Computed values

Within r²SCAN+D4, C3H2N2Cl12 (space group C2) is found to have a theoretical band gap of 3.30 eV. KBiSiO5 (space group P321) was studied in DFT-r2SCAN, where its volume equals 13.9 Å³/atom. BaPb2I6 (space group R-3m) was studied in HSE06+D3, where its energy of formation equals -1.09 eV/atom. Within PBEsol+DMFT at 600 K, corundum-type Ti2O3 (space group R-3c) is found to have a magnetic ions' share of the states at the poorer edge of the gap by DMFT, taken as 0 if there is no gap or a wide band sets it of 0.0 %. Within DFT-r2SCAN, Ti2Cu5In (space group P4/mmm) is found to have a volume of 13.7 Å³/atom. Within DFT-r2SCAN, AgBe2C (space group P-3m1) is found to have a net moment of 0.00 μB/atom. Within DFT-HSE06, Sb2O3 (space group Fd-3m) is found to have a theoretical least direct gap of 4.40 eV. As measured, Sb2O3 (Pccn) has an optical gap of 3.32 eV (taking the transition as direct, at an unstated temperature, by diffuse reflectance, on a powder). LuBi(BO3)2 (space group P21) was studied in DFT-r2SCAN, where its density equals 7.19 g/cm³ and its cohesive energy equals 6.23 eV/atom. Within r²SCAN+rVV10, Ra7SrO8 (space group P4/mmm) is found to have a volume of 22.4 Å³/atom. Na2UF6 (space group P4/nmm) was studied in r²SCAN+U, where its density equals 5.38 g/cm³ and its energy above competing phases equals 74 meV/atom. In experiments on Na2UF6 (α, cubic fluorite, Fm-3m), the density is 5.08 g/cm³ (X-ray diffraction). Mn5O6 (space group C2/m) was studied in r²SCAN+U, where its largest atomic moment equals 4.21 μB, its magnetisation equals 0.46 T and its lead of parallel spins over the best other order equals -53 meV per magnetic atom. PuNiAl (space group P-62m) was studied in DFT-r2SCAN, where its net moment equals 0.00 μB/atom. Within DFT-PBE, Gd2O3 (space group Pnma) is found to have a theoretical band gap of 2.68 eV. When Gd2O3 (Ia-3) is measured, the band gap is 5.3 eV (approximate). Be2CoMnO4 (space group I-4) was studied in DFT-r2SCAN, where its theoretical least direct gap equals 1.59 eV. CoBe4Si (space group F-43m) was studied in DFT-r2SCAN, where its shear modulus equals 145 GPa and its Young's modulus equals 337 GPa. Within DFT-r2SCAN, Na6Pt3H10 (space group Fmmm) is found to have a density of 4.62 g/cm³, an energy above competing phases of 10 meV/atom and a cohesive energy of 2.89 eV/atom.